formula, space group, system, functional, bulk elastic modulus [GPa], experiment
Mg2Ni3Al, R-3m, -, DFT (r2SCAN), 123, -
beta-erbium disilicate, -, -, DFT (PBE), 144, -
Ar2NaIF6, Fm-3m, -, DFT (r2SCAN), 19, -
magnesium aluminum oxide spinel, Fd-3m, -, DFT (r2SCAN), 201, "bulk modulus = 196.9 GPa (spinel, single crystal, 298 K, adiabatic)"
cubic BaFeO3, Pm-3m, -, r²SCAN+U, 150, bulk modulus = 120 GPa (powder X-ray diffraction in a diamond-anvil cell to 50 GPa)
YCoIrGa2, P4/nmm, no spin, DFT (PBE), 126, -
lithium orthothiophosphate (Li3PS4), P6_3mc, -, DFT (r2SCAN), 32, -
ScNbB4, P6/mmm, -, DFT (r2SCAN), 244, -
γ-CuTi-type ZrAg, -, -, DFT (r2SCAN), 115, -
TiSiO4, Cmcm, -, DFT (r2SCAN), 126, -
parascandolaite (potassium magnesium trifluoride), -, -, DFT (r2SCAN), 78, "bulk modulus = 75.11 GPa (perovskite, single crystal, 293 K, adiabatic, ultrasonic pulse)"
Rb2MgSb4O12, C2/m, -, r²SCAN+rVV10, 58, -
Zr2Os3Ir, P6_3/mmc, -, DFT (PBE), 259, -
LaLuO3, Pnma, -, DFT (r2SCAN), 155, -
V3AlC, Pm-3m, -, DFT (r2SCAN), 176, -
TlPb2LuS4, Cmmm, -, r²SCAN+rVV10, 59, -